PET-MAD-S 1.6 (machine-learned potential) run on AlGa3N3P [Cm], (010)-oriented surface, slab thickness = 6.7 Å finished: surface energy = 0.93 J/m²
LDA run on Al2InAs3 [I-4m2], (100)-oriented surface, slab thickness = 8.2 Å finished: surface energy = 0.80 J/m²
Stillinger-Weber (force field) run on beta-HgS [F-43m], (110) surface, 18.7 Å film finished: surface energy = 0.66 J/m²
r²SCAN run on Pd2LaSb2 [P4/nmm] finished: lattice constant a = 4.698 Å, lattice constant c = 10.41 Å [measured: a = 4.568, c = 10.266 Å (polycrystal)]
SCAN run on CaCl2 (calcium chloride) [Fm-3m], (111)-oriented surface, slab thickness = 15.3 Å (remark: doubtful: it includes the strain energy of another functional's geometry) finished: surface energy = 0.23 J/m²
r2SCAN+SOC run on Al4TaTi [Amm2], (010)-oriented surface, slab thickness = 3.9 Å finished: computed band gap = 0.00 eV
PET-OMat-S (machine-learned potential) run on ordered Hf0.5Zr0.5C [R-3m], Ge substituting for C, 1 of 32 replaced finished: substitution energy = 2.87 eV
AM05 run on PbSi2Ge3 [Imm2], (010)-oriented surface, slab thickness = 6.1 Å (remark: doubtful: it includes the strain energy of another functional's geometry) finished: surface energy = 0.92 J/m²